Simulation summary

When Ba2C3 [C2/m] is calculated with HSE, the calculated E_g^dir is 0.93 eV.

We ran r2SCAN with independent particles and HSE06's gap, at long wavelengths on Cs5GeO3(NH)(NH2) [C2/m] (gap: HSE06, wavelength: 589, thickness: 500) and found that its n(0) (IPA) is 1.75 and its static birefringence Δn (IPA) is 0.036.

When monoclinic BiRhRuO6 [Pc, #7] is calculated with r2SCAN+rVV10 (remark: the magnetic order is undecided), the maximum atomic magnetic moment μ_max is 1.29 Bohr magnetons, the saturation magnetization is 0.08 T, the modulus of the electron spin polarization P(E_F) is 8 % and the lowest energy among non-FM spin configurations, referenced to FM is -135 meV per magnetic atom.

We ran r2SCAN+rVV10 on YBiHfO5 [P212121] and found that its magnetic moment per atom is 0.00 μ_B/atom.

When rhombohedral ZnPdF6 [R-3, #148] is calculated with r²SCAN, the heat of formation is -1.91 eV per atom.

We ran r2SCAN+U on monoclinic CoMnF6 [C2/c, #15] and found that its heat of formation is -2.45 eV per atom.

We ran r2SCAN+rVV10 on YAu4P2F [Cmce] and found that its density ρ is 10.27 g/cm3, its decomposition energy (negative if stable) is 73 meV per atom and its cohesive energy per atom is 4.49 eV per atom.

We ran r2SCAN+rVV10 on orthorhombic HfTa2O7 [Pna2_1, #33] and found that its density ρ is 9.68 g/cm3, its decomposition energy (negative if stable) is 64 meV per atom and its cohesive energy per atom is 7.62 eV per atom.

When orthorhombic Y2Cu2MgS5 [Cmcm, #63] is calculated with r2SCAN+rVV10, the heat of formation is -1.60 eV per atom.

When monoclinic Fe7CoB16 [Pm, #6] is calculated with r²SCAN (remark: the magnetic order is undecided), the maximum atomic magnetic moment μ_max is 0.60 Bohr magnetons, the saturation magnetization is 0.06 T, the modulus of the electron spin polarization P(E_F) is 71 % and the lowest energy among non-FM spin configurations, referenced to FM is 1 meV per magnetic atom.

We ran r²SCAN on Ba3P2F4 [C2221] and found that its density ρ is 4.32 g/cm3, its decomposition energy (negative if stable) is 30 meV per atom and its cohesive energy per atom is 4.91 eV per atom.

We ran OFR2 on CoPd [P-6m2] and found that its maximum atomic magnetic moment μ_max is 2.01 Bohr magnetons, its saturation magnetization is 1.00 T, its modulus of the electron spin polarization P(E_F) is 72 % and its lowest energy among non-FM spin configurations, referenced to FM is 136 meV per magnetic atom. Measurements on Co0.5Pd0.5 (alloy, Fm-3m) find an ordered moment of 1.97 μB (for Co, magnetic diffuse neutron scattering). Measurements on CoPd (alloy, Fm-3m) find a saturation moment per atom of 1.165 μB (magnetic induction).

We ran r²SCAN on orthorhombic MnFeB (101) [Cmcm, #63] and found that its E_vac − E_F is 4.74 eV.

We ran r2SCAN+rVV10 on trigonal Ge5OSe4 [P-3, #147] and found that its magnetic moment per atom is 0.00 μ_B/atom.

When rhombohedral Y2Mn3S3Cl6 [R-3c, #167] is calculated with r²SCAN, the heat of formation is -1.84 eV per atom.

When orthorhombic ThMnSi2 (150) [Cmcm, #63] is calculated with r²SCAN, the E_vac − E_F is 3.72 eV.